DFT results

Al2MgO6Ti (R3, no. 146) | r2SCAN | average volume per atom 9.3 Å^3/atom
BaCoDy2O5 (Immm, no. 71) | PBE | average volume per atom 13.9 Å^3/atom [experiment: volume 13.93 Å³/atom (diffraction)]
Te4Ti3 (C2/m, no. 12) | PBE | average volume per atom 24.2 Å^3/atom
La2MnNiO6 (P2_1/c, no. 14) | HSE06 | average volume per atom 11.6 Å^3/atom
hexagonal LiO4PSr | HSE06 | average volume per atom 13.0 Å^3/atom
Li8O6Pa (R-3, no. 148) | r2SCAN+rVV10 | average volume per atom 9.8 Å^3/atom
AlF5Mg (Immm, no. 71) | r2SCAN | average volume per atom 11.3 Å^3/atom
Li3Si (R-3m, no. 166) | PBE | average volume per atom 14.5 Å^3/atom
Mo3O8Rb (P-3m1, no. 164) | r2SCAN | average volume per atom 18.1 Å^3/atom
K2PdBr4 (P4/mmm) | PBE | average volume per atom 36.0 Å^3/atom [experiment: volume 33.79 Å³/atom (diffraction)]
AlLiO4Si (Imma, no. 74) | r2SCAN | average volume per atom 8.3 Å^3/atom [experiment: AlLiO4Si (Pna21): volume 11.54 Å³/atom (diffraction)]
EuS2Sn (Pmc2_1, no. 26) | r2SCAN+rVV10 | average volume per atom 25.1 Å^3/atom
B4CaCo3Mn (P-1, no. 2) | r2SCAN | average volume per atom 10.3 Å^3/atom
Br2Cl6I3Sb (P-1, no. 2) | optB86b-vdW | average volume per atom 32.6 Å^3/atom
HfHg (Pm-3m, no. 221) | r2SCAN | average volume per atom 20.8 Å^3/atom
N4ReSi2 (R3m, no. 160) | r2SCAN | average volume per atom 10.6 Å^3/atom